DFT results

Task: estimate the r2SCAN result for ScMn2Fe4Ga6 (space group Immm, orthorhombic).
Answer: formation energy per atom -0.27 eV atom⁻¹

Q: What does r2SCAN+rVV10 give for TiSnF8 (space group P4/mmm, tetragonal)?
A: The formation energy per atom is -3.12 eV atom⁻¹.

Q: What does r2SCAN+U+rVV10 give for Cs3Co2(ClO4)Cl6 (space group Amm2, orthorhombic)?
A: The formation energy per atom is -1.29 eV atom⁻¹.

Q: What does vdW-DF3-opt2 give for NbMoO3Br5 (space group P1, triclinic) (spin-unpolarized)?
A: The formation energy per atom is -1.36 eV atom⁻¹.

Task: estimate the r2SCAN+rVV10 result for silver metaantimonate (space group P-31c, trigonal).
Answer: formation energy per atom -1.17 eV atom⁻¹

Task: estimate the PBEsol result for LiMnVO5 (space group P-1).
Answer: formation energy per atom -2.11 eV atom⁻¹

Q: What does PBEsol give for phosphorus nitride imide (space group P212121, orthorhombic)?
A: The formation energy per atom is -0.49 eV atom⁻¹.

Task: estimate the HSE06 result for trizinc diarsenide (space group P42/nmc, tetragonal).
Answer: formation energy per atom -0.20 eV atom⁻¹
Experiment gives Zn3As2 (phase not stated) a formation enthalpy of -32 kcal/mol (298 K).

Task: estimate the r2SCAN result for Ti3As2Se (space group P63/mmc).
Answer: formation energy per atom -1.10 eV atom⁻¹

Q: What does r2SCAN+rVV10 give for K2Tl8Se5 (space group I422)?
A: The formation energy per atom is -0.61 eV atom⁻¹.

Task: estimate the r2SCAN+D4 result for 1T-zirconium(IV) sulfide.
Answer: formation energy per atom -1.80 eV atom⁻¹
As measured, it has a formation enthalpy of -576.9 kJ/mol (at 298 K).

Task: estimate the r2SCAN+rVV10 result for Fr3SnBr5 (space group C2/c, monoclinic).
Answer: formation energy per atom -1.62 eV atom⁻¹

Task: estimate the r2SCAN result for TlFeBr3 (space group Immm, orthorhombic).
Answer: formation energy per atom -0.79 eV atom⁻¹

Q: What does r2SCAN give for Ru2ZrSn (space group Fm-3m)?
A: The formation energy per atom is -0.65 eV atom⁻¹.

Q: What does r2SCAN give for Sr2Pd2Cd (space group Immm, orthorhombic)?
A: The formation energy per atom is -0.61 eV atom⁻¹.

Task: estimate the r2SCAN result for Ni4BeH3 (space group I4mm, tetragonal).
Answer: formation energy per atom -0.10 eV atom⁻¹

Q: What does r2SCAN give for TaRu3 (space group Fm-3m, cubic)?
A: The formation energy per atom is 0.04 eV atom⁻¹.

Q: What does r2SCAN+rVV10 give for Mg3SbBr3 (space group Pm-3m, cubic)?
A: The formation energy per atom is -1.18 eV atom⁻¹.

Q: What does PBE give for BaIn2Te4 (space group Cccm)?
A: The formation energy per atom is -0.79 eV atom⁻¹.

Task: estimate the r2SCAN+U result for Co3ReO6 (space group P-1).
Answer: formation energy per atom -1.43 eV atom⁻¹

Task: estimate the r2SCAN+rVV10 result for NaCr2O4 (space group P21/m, monoclinic).
Answer: formation energy per atom -2.27 eV atom⁻¹

Q: What does r2SCAN+rVV10 give for Tl2RuCl6 (space group I4/mmm, tetragonal)?
A: The formation energy per atom is -1.07 eV atom⁻¹.

Q: What does r2SCAN give for Hf4ReOs3 (space group I4/mmm, tetragonal)?
A: The formation energy per atom is -0.68 eV atom⁻¹.

Q: What does r2SCAN give for Ba2ThO4 (space group I4/mmm, tetragonal)?
A: The formation energy per atom is -3.32 eV atom⁻¹.

Q: What does r2SCAN+rVV10 give for CsRbK2Pt2 (space group P-3m1)?
A: The formation energy per atom is -0.01 eV atom⁻¹.

Task: estimate the PBEsol result for Ba2CaMoO6 (space group I4/m, tetragonal).
Answer: formation energy per atom -2.79 eV atom⁻¹

Q: What does r2SCAN give for CaAuSn (space group F-43m, cubic)?
A: The formation energy per atom is -0.71 eV atom⁻¹.

Task: estimate the PBEsol result for Cu2MgO4 (space group Fd-3m, cubic).
Answer: formation energy per atom -1.05 eV atom⁻¹

Q: What does HSE06 give for inverse spinel copper(II) ferrite (space group Imma, orthorhombic)?
A: The formation energy per atom is -1.43 eV atom⁻¹.
In experiments on CuFe2O4 (tetragonal, I41/amd), the formation enthalpy is -969 kJ/mol (298 K).

Q: What does r2SCAN give for NaLiBa2H6 (space group Pmmn, orthorhombic)?
A: The formation energy per atom is -0.48 eV atom⁻¹.

Q: What does r2SCAN give for CuVO4 (space group C2/c, monoclinic)?
A: The formation energy per atom is -1.60 eV atom⁻¹.

Q: What does r2SCAN give for BEL (space group C2/c, monoclinic)?
A: The formation energy per atom is -3.36 eV atom⁻¹.